{"compound": "B20 RuSi", "method": "TPSS", "calculated electronic band gap [eV]": 0.2, "expt.": "band gap = 0.26 eV (electrical transport)"}
{"compound": "ordered Cd0.4Mg0.6S0.6Se0.4", "space_group": "R3m", "method": "PBEsol", "B_0 [GPa]": 54}
{"compound": "MoZrGe4", "space_group": "Cmmm", "system": "in the unit cell of WMoGe4", "method": "r²SCAN", "density of states within about 0.2 eV of the Fermi energy [states/eV per atom]": 0.334, "orientationally averaged unscreened plasma frequency [eV]": 5.189, "orientation-averaged ρλ product [10⁻¹⁶ Ω m²]": 13.67}
{"compound": "RbScF2Cl2", "space_group": "P4/mmm", "method": "HSE06", "volume per atom [Å³/atom]": 23}
{"compound": "Ni3In", "space_group": "Pm-3m", "method": "HSE06", "magnetic moment per atom [Bohr magnetons per atom]": 0.3}
{"compound": "ordered CdGe0.5Si0.5As2", "space_group": "I-42m", "method": "LDA", "density of states within about 0.4 eV of the Fermi energy [states/eV per atom]": 0.219, "maximum zone-centre vibrational frequency of the computational cell [1/cm]": 375.2}
{"compound": "CuInSn", "space_group": "R-3m", "method": "r2SCAN+SOC", "density of states within about 0.2 eV of the Fermi energy [states/eV per atom]": 0.350}
{"compound": "InTlK2I4", "space_group": "P2/m", "method": "r²SCAN", "density [g cm⁻³]": 4.250, "⟨d_NN⟩ [Å]": 3.533, "lattice constant a [Å]": 8.641, "unit cell dimension b [Å]": 4.991, "length of lattice vector c [Å]": 8.691, "∠(a, c) of the conventional cell [degrees]": 109.4}